Cs3AgGe4 (Pmmn) was studied in r2SCAN+rVV10, where its shear modulus G equals 9 GPa and its E equals 24 GPa.
Within PBE, Cs2CuAlCl6 (C2) is found to have an atomic volume of 41.7 Å^3/atom.
Within HSE06, BaMgO2 (P3_121) is found to have a net spin moment of 0.00 μB/atom.
Within r²SCAN, ReF4 (I4/mmm) is found to have a largest site-resolved magnetic moment of 1.34 Bohr magnetons, a magnetic polarization J of 0.00 T and an energetic preference for ferromagnetism over the lowest-lying alternative ordering of -168 meV per magnetic atom.
Within r²SCAN, Co3Se4O10Cl2 (C2/m) is found to have a net spin moment of 0.16 μB/atom.
Ce2IrIn8 (P4/mmm) was studied in PBE, where its E_form equals -0.40 eV per atom.
Within r2SCAN+U, layered LiCrO2 (R-3m) is found to have an atomic volume of 8.7 Å^3/atom. Measurements on LiCrO2 (R-3m) find a volume of 8.76 Å³/atom (diffraction).
LiAg2Te (Cmcm) was studied in r2SCAN+rVV10, where its E_form equals -0.35 eV per atom.